Zn2Sn2S3Se (Cm)
functional: HSE06
computed band gap: 1.57 eV

tetragonal AuV8 (I4/mmm, tetragonal), +1% biaxial strain parallel to (001)
functional: GGA-PBEsol
computed band gap: 0.00 eV

tetragonal NiY2Zn (P4/mmm, tetragonal)
functional: LDA (VWN)+SOC
computed band gap: 0.00 eV

tetragonal AgAlO2 (I-42d, tetragonal)
functional: HSE06
computed band gap: 2.33 eV
experimental value: AgAlO2 (Pna21): band gap = 2.83 eV

chalcopyrite AgGaS2, uniaxial [110] strain of -1.2%
functional: GGA-PBEsol
computed band gap: 0.93 eV
experimental value: unstrained AgGaS2 (chalcopyrite, I-42d): band gap = 2.6 eV (direct, approximate)

Ag2HgSnS2Se2 (C2)
functional: r²SCAN+D3(BJ)
computed band gap: 0.19 eV

orthorhombic ordered Mg0.4Zn0.6O (Imm2, orthorhombic)
functional: DD-PBE0
computed band gap: 4.13 eV
experimental value: Mg0.4Zn0.6O (alloy, wurtzite, P63mc): optical gap = 4.35 eV (film, 298 K, direct-gap plot, excitonic edge, barrier layer, optical transmittance)

trigonal N4Sc2Ti3 (P-3m1, trigonal)
functional: HSEsol+SOC
computed band gap: 0.00 eV